Measurements on TiOBr (Pmmn) find a band gap of 1.65 eV (bulk). With mTASK, we obtain for titanium oxybromide [Pmmn, orthorhombic] (on the r2SCAN+U+rVV10 structure) a computed bandgap of 1.0 eV.

In the lab, In6S7 (P21/m) shows a band gap of 0.93 eV (optical band-edge spectroscopy). With HSEsol, we obtain for In6S7 [P21/m] a computed bandgap of 0.7 eV.

As measured, CuBr (F-43m) has a band gap of 3.0 eV (approximate). With revPBE+D3, we obtain for zinc-blende copper(I) bromide a computed bandgap of 0.6 eV.

In the lab, CoCl2 (R-3m) shows an optical gap of 3.35 eV (single crystal, charge-transfer absorption edge). With G₀W₀@HSE06 with spin-orbit coupling, we obtain for CdCl2-type cobalt chloride (on the r2SCAN+U+rVV10 structure) a computed bandgap of 5.6 eV.

As measured, NaVO3 (C2/c) has a band gap of 3.1 eV (powder, 295 K, diffuse reflectance). With B3LYP, we obtain for alpha-NaVO3 [C2/c] a computed bandgap of 5.2 eV.

Experimentally, NiDySb (F-43m) has a band gap of 0.13 eV (quoted experiment). Calculations on half-Heusler NiDySb (on the r2SCAN structure) with r2SCANh (remark: 4f levels left out) yield a computed bandgap of 0.7 eV.

In the lab, YFeO3 (Pnma) shows a band gap of 2.58 eV (indirect, n-type). With HSE06, we obtain for perovskite yttrium orthoferrite (on the r2SCAN+U structure) a computed bandgap of 3.6 eV.

With vdW-DF2, we obtain for dicalcium germanide [Pnma, orthorhombic] a computed bandgap of 0.5 eV.

Experiment gives CaTe (Fm-3m) an optical gap of 4.1 eV. Calculations on rock-salt CaTe [Fm-3m] with HSE06 yield a computed bandgap of 2.3 eV.

With G₀W₀@PBE, we obtain for InKS₂ [C2/c, monoclinic] (on the r2SCAN+rVV10 structure) a computed bandgap of 3.6 eV.

Experiment gives SnCu2Tl2S4 (Ibam) a band gap of 1.4 eV (powder). With optB88-vdW, we obtain for SnCu₂Tl₂S₄ [Ibam, orthorhombic] a computed bandgap of 0.3 eV.

Experiment gives Sn (Fd-3m) a band gap of 0.0 eV (α, 0 K). With HSE06, corrected for spin-orbit coupling, we obtain for α-tin [Fd3̄m, cubic] a computed bandgap of 0.0 eV.

Measurements on PbF2 (Fm-3m) find a band gap of 5.84 eV (298 K, reflectance). With r2SCAN+rVV10, corrected for spin-orbit coupling, we obtain for lead fluoride [Fm3̄m, cubic] a computed bandgap of 4.5 eV.

When CoSe2 (Pa-3) is measured, the band gap is 0 eV (pyrite, a metal, no gap). With LAK, we obtain for cubic CoSe2 [Pa-3] a computed bandgap of 0.2 eV.

Calculations on Bi₂Ba₃TeO₉ [P3̄c1, trigonal] (on the r2SCAN structure) with r2SCAN0 yield a computed bandgap of 4.1 eV.

Calculations on barium manganite [P6₃mc, hexagonal] (on the r2SCAN+U structure) with G₀W₀@HSE06 with spin-orbit coupling yield a computed bandgap of 4.6 eV.

With r2SCAN, we obtain for monticellite (calcium magnesium orthosilicate) a computed bandgap of 5.5 eV.

Experiment gives LiNbO3 (R3c) an optical gap of 3.81 eV (optical absorption). Calculations on ferroelectric lithium niobate with HSE06+D3 yield a computed bandgap of 5.2 eV.

Measurements on CdEuGeS4 (Ama2) find a band gap of 2.5 eV. Calculations on CdEuGeS₄ [Ama2, orthorhombic] with PBEsol yield a computed bandgap of 0.2 eV.

Measurements on ZnDyCsTe3 (Cmcm) find a band gap of 2.12 eV (approximate value). Calculations on ZnDyCsTe₃ [Cmcm, orthorhombic] (on the r2SCAN+rVV10 structure) with CAM-B3LYP (remark: 4f levels left out) yield a computed bandgap of 4.6 eV.

With revPBE, we obtain for Sr₂V₃O₁₈Se₅ [Pnma, orthorhombic] (remark: it relaxed far from the starting structure) a computed bandgap of 1.2 eV.

Experimentally, GaSb (F-43m) has a band gap of 0.7 eV (sphalerite). Calculations on gallium antimonide (on the r2SCAN+rVV10 structure) with HISS yield a computed bandgap of 1.2 eV.

When In2Li2SiS6 (Cc) is measured, the band gap is 3.61 eV. With HISS, we obtain for In₂Li₂SiS₆ [Cc, monoclinic] (on the r2SCAN structure) a computed bandgap of 3.8 eV.

In experiments on In2HgTe4 (I-42m), the band gap is 0.9 eV (defect stannite, single crystal, 300 K, direct, E perpendicular to c, electroreflectance). Calculations on In₂HgTe₄ [I4̄2m, tetragonal] with r2SCAN+rVV10, corrected for spin-orbit coupling yield a computed bandgap of 0.6 eV.